scandium-doped GaN, hexagonal BN-like polymorph with planarity enforced, 41.7% cation-site doping, zero pressure, one Ga28Sc20N48 SQS | DFT-r2SCAN | lattice constant a: 3.492 Å | lattice constant c: 4.533 Å
polar orthorhombic (Pca21) Hf0.5Zr0.5O2 with Bi on 12.5% of the cation sites and compensating vacancies on 3.12% of the O sites, stress-free, one quasi-random Hf14Zr14Bi4O62 cell | DFT-r2SCAN (remark: not checked against measurements) | lattice constant a: 5.348 Å | lattice constant b: 5.107 Å | lattice constant c: 5.135 Å
wurtzite AlN alloyed with Ca and Hf at 4.17% and 4.17% of the cation sites, respectively, zero pressure, one Al44Ca2Hf2N48 SQS | DFT (LDA) (remark: not checked against measurements) | lattice constant a: 3.137 Å | lattice constant c: 4.971 Å
MgPd5P in P4/mmm, no. 123 | DFT-r2SCAN | lattice constant a: 3.9072 Å | lattice constant c: 6.9078 Å
Gd- and Ta-codoped o-Hf0.5Zr0.5O2 (Pca2₁), Gd at 12.5% and Ta at 12.5% of the cation sublattice, zero pressure, one Hf12Zr12Gd4Ta4O64 SQS | DFT (LDA) (remark: not checked against measurements) | lattice constant a: 5.214 Å | lattice constant b: 5.027 Å | lattice constant c: 5.044 Å
the 180° domain wall on (11-20) in wurtzite Al0.917La0.083N, the armchair inversion boundary, one random arrangement of 240 sites | r²SCAN+rVV10 | lattice constant a (of a single domain): 3.172 Å | lattice constant c (of a single domain): 5.089 Å
YPd5Al2 in I4/mmm, no. 139 | DFT-r2SCAN | lattice constant a: 4.112 Å | lattice constant c: 14.867 Å; vs measured: a = 4.121, c = 14.822 Å (tetragonal ZrNi2Al5-type, powder, X-ray diffraction)
polar orthorhombic (Pca21) ZrO2 with Y on 6.25% of the cation sites and Nb on 6.25% of the cation sites, (001) film at +2% biaxial strain, one quasi-random Zr28Y2Nb2O64 cell | DFT (LDA) (remark: not checked against measurements) | lattice constant a: 5.321 Å | lattice constant b: 5.124 Å | lattice constant c: 4.973 Å
polar orthorhombic (Pca21) HfO2 with Ti on 9.38% of the cation sites, stress-free, one quasi-random Hf29Ti3O64 cell | DFT-PBEsol (remark: not checked against measurements) | lattice constant a: 5.221 Å | lattice constant b: 4.988 Å | lattice constant c: 5.023 Å
lutetium-doped Hf0.5Zr0.5O2 in the polar Pca2_1 phase, Lu on 6.25% of cation sites with compensating V_O on 1.56% of O sites, (001) thin film under -2% biaxial strain, one quasirandom Hf15Zr15Lu2O63 supercell | DFT (LDA) (remark: not checked against measurements) | lattice constant a: 5.097 Å | lattice constant b: 4.907 Å | lattice constant c: 5.111 Å
gadolinium-doped AlN, hexagonal BN-like polymorph with planarity enforced, 16.7% cation-site doping, on a wurtzite-phase (0001) template at -2% epitaxial strain, single quasirandom Al40Gd8N48 supercell | r²SCAN+rVV10 (remark: not checked against measurements) | lattice constant a: 3.163 Å | lattice constant c: 5.227 Å
layered-hexagonal ZnO with zero layer buckling imposed, in-plane lattice fixed to that of wurtzite (0001) at -2% biaxial strain | DFT (LDA) (remark: not checked against measurements) | lattice constant a: 3.124 Å | lattice constant c: 4.974 Å
yttrium-doped wurtzite AlN (8.33% of cation sites), (0001) thin film under +2% biaxial strain, one quasirandom Al44Y4N48 supercell | r²SCAN+rVV10 (remark: not checked against measurements) | lattice constant a: 3.230 Å | lattice constant c: 4.947 Å
h-BN-like AlN with 6.25% Hf and 2.08% compensating vacancies on the cation sublattice, constrained to be planar, zero pressure, one Al44Hf3N48 SQS | DFT (LDA) (remark: not checked against measurements) | lattice constant a: 3.303 Å | lattice constant c: 4.164 Å
YIrSi in Pnma, axes b < a < c | DFT-r2SCAN | lattice constant a: 6.855 Å | lattice constant b: 4.221 Å | lattice constant c: 7.427 Å; vs measured: a = 6.788, b = 4.183, c = 7.464 Å (Guinier powder X-ray diffraction, on the paper's own axes)
wurtzite AlN alloyed with Zn and W at 12.5% and 4.17% of the cation sites, respectively, zero pressure, one Al40Zn6W2N48 SQS | DFT-HSE06 (remark: not checked against measurements) | lattice constant a: 3.145 Å | lattice constant c: 5.012 Å
a (001) superlattice of anatase TiO2 and HfO2, 3 and 1 cation planes in turn, stress-free, space group C2, the ideal anatase cell's axes a ≤ b | r²SCAN+rVV10 (remark: not checked against measurements; its symmetry isn't settled) | lattice constant a: 3.836 Å | lattice constant b: 3.836 Å | lattice constant c: 9.767 Å | volume per formula unit: 35.93 Å³ | largest deviation of a cell angle from 90°: 0.1 degrees
CrB-type ScSi in Cmcm, axes c < a < b | DFT-PBEsol | lattice constant a: 3.947 Å | lattice constant b: 9.822 Å | lattice constant c: 3.639 Å; vs measured: a = 3.988, b = 9.882, c = 3.659 Å (powder, experimental cell quoted from ICSD 42946, on the paper's own axes)
layered hexagonal (held flat) Al0.75Sc0.25N with Ga on 8.33% of the cation sites, clamped to the wurtzite phase's (0001) plane at -2% biaxial strain, one quasi-random Al32Sc12Ga4N48 cell | r²SCAN+rVV10 (remark: not checked against measurements) | lattice constant a: 3.159 Å | lattice constant c: 4.628 Å
zinc blende GaN with Zn on 16.7% of the cation sites and Ti on 16.7% of the cation sites, stress-free, one quasi-random Ga32Zn8Ti8N48 cell | DFT-PBEsol (remark: not checked against measurements) | lattice constant a: 4.523 Å
rock-salt phase of GaN containing 6.25 at.% Mg (cation basis) with a compensating N-site vacancy fraction of 2.08%, zero pressure, one Ga45Mg3N47 SQS | DFT-PBEsol (remark: not checked against measurements) | lattice constant a: 4.233 Å
fcc caesium | RPBE | lattice constant a: 8.085 Å
Pca2₁ HfO2, (111) film, biaxial in-plane strain of -3% | DFT (LDA) (remark: not checked against measurements) | lattice constant a: 5.114 Å | lattice constant b: 4.925 Å | lattice constant c: 4.950 Å
Heusler Ni2ScAl | DFT-PBEsol | lattice constant a: 5.9815 Å; vs measured: a = 5.99 Å (MnCu2Al type)